Computed values

LDA gives HfO (hafnium(II) oxide) in P6̄2m a density of states N(E) averaged over approximately EF ± 0.2 eV of 0.036 states/eV per atom. HSE06+BSE gives SrMgC₄ in Cmmm a binding energy E_bind of the lowest momentum-direct exciton of 0.589 eV, a first bright exciton energy EX of 3.427 eV and a real part of the complex refractive index at 589 nm with excitonic effects of 1.999. r2SCAN gives Pt₆MgAl in Fm3̄m a volume per atom of 14.9 A^3/atom. r2SCAN predicts that V₄GaSn in P4/mmm has a lowest optical phonon frequency at Γ (imaginary shown as negative) of 118.8 1/cm. PBEsol predicts that orthorhombic beryllium silicon nitride (biaxial ε∥ = -1.6%, (001) plane) has a volume per atom of 8.1 A^3/atom. In the lab, unstrained BeSiN2 (Pna21) shows a volume of 8.36 Å³/atom (diffraction). HSE06 predicts that Sr₃In₂O₅Se in P4/mmm has a lowest optical phonon frequency at Γ (imaginary shown as negative) of -84.39 1/cm. HSE12s gives Cu₂Al₃ in P3̄m1 (keeping the Pt₂Al₃ lattice) a density of states N(E) averaged over approximately EF ± 0.2 eV of 0.256 states/eV per atom. rVV10 gives BaBi₂S₄ in R3̄m (remark: without LO-TO splitting) a highest Γ-point phonon frequency of 252 1/cm. rVV10 predicts that Sn₂PbGeSe₂Te₂ in Pm (biaxial ε∥ = +1.6%, (001) plane) has a lowest optical phonon frequency at Γ (imaginary shown as negative) of 18.70 1/cm. PET-MAD-S 1.6 (machine-learned potential) gives L12 Pt₃Al a lowest optical phonon frequency at Γ (imaginary shown as negative) of 105.9 1/cm. vdW-DF gives Rb₂HgSe in Fm3̄m a computed Eg^dir of 2.035 eV. vdW-DF gives CaIn₂PbCl₆ in R3 a volume per atom of 34.2 A^3/atom. HSE06+BSE gives RbCdSbBr₃Cl₃ in P1 (+1.6% [100] uniaxial strain) a binding energy E_bind of the lowest momentum-direct exciton of 0.928 eV, a first bright exciton energy EX of 3.039 eV and a real part of the complex refractive index at 589 nm with excitonic effects of 2.223. r2SCAN gives NaCd₂InSe₂S₂ in Fmm2 a volume per atom of 27.7 A^3/atom. HSE06 predicts that Zr₃IrAu₂Zn₃ in P6̄2m has a volume per atom of 17.6 A^3/atom. LDA predicts that Ti₂N (dititanium nitride) in P3̄m1 (under +3.6% shear between [112̄0] and [11̄00]) has a density of states N(E) averaged over approximately EF ± 0.2 eV of 1.031 states/eV per atom, an average Fermi velocity of 2.209 10⁵ m/s, an elastic strain energy of 7.374 meV atom⁻¹ and a shear stress of 5.764 GPa.